Formula	Space group	Case	Theory	Volume [A^3/atom]	lab value
KNa2P	No. 59	-	PET-OMat-S (machine-learned potential)	28.8	-
GaAlSb2	Cm	-	DFT (PBEsol)	22.8	-
Au2Al	No. 194	-	BEEF-vdW	17.4	-
Cs2PoI6	No. 225	-	PET-MAD-S 1.6 (machine-learned potential)	47.4	volume = 45.52 Å³/atom (diffraction)
Ca2MoO5	No. 5	-	r2SCAN meta-GGA	15.1	-
C51H33Cl3O4S4	No. 1	pressurized to 2 GPa	rVV10	9.7	C51H33Cl3O4S4 (P1) at ambient pressure: volume = 11.00 Å³/atom (150 K, diffraction)
In4BPAs4	No. 44	-	PET-MAD-S 1.6 (machine-learned potential)	24.5	-
SnTi3C2Se2	No. 156	pressurized to 4 GPa	DFT (PBEsol)	14.3	-
Mg2HfZrRh2Ga2	No. 115	P-4m2 chemical order, 100% hetero-pairs	PET-MAD-S 1.6 (machine-learned potential)	16.7	-
SiSn	No. 58	-	DFT (PBEsol)	26.7	-
BaAu4Sn	No. 216	-	r2SCAN meta-GGA	22.6	-
cubic perovskite TlNiF3	Pm-3m	-1% biaxial strain in the (110) plane	r2SCAN meta-GGA	13.4	-
CaAg6Sn2	No. 123	-	r2SCAN meta-GGA	21.5	-
NbSn2	I4/mcm	-	PET-MAD-S 1.6 (machine-learned potential)	22.5	NbSn2 (Fddd): volume = 22.12 Å³/atom (diffraction)
In4NPSb2	R3m	-3% biaxial strain in the (0001) plane	MACE-MPA-0 (machine-learned potential)	27.1	-
D022 TaPd3	I4/mmm	-	EAM (force field)	15.7	volume = 15.01 Å³/atom (diffraction)
In2GaBNP3	No. 1	-	HSE06 hybrid DFT	17.4	-
IrPd3	No. 221	-	DFT (PBEsol)	14.4	-
Pd5Al2	No. 15	-	r2SCAN meta-GGA	14.6	-
AgNiI4	No. 5	-	DFT (PBEsol)	33.6	-
BaAg2GeSi	No. 107	-	DFT (PBEsol)	21.6	-
copper metavanadate (CuV2O6)	No. 2	-	DFT (PBEsol)	12.7	-
Cd3Hg2Se4Te	No. 44	-	TM	29.8	-
Ta4B3P	No. 166	-	PET-MAD-S 1.6 (machine-learned potential)	13.1	-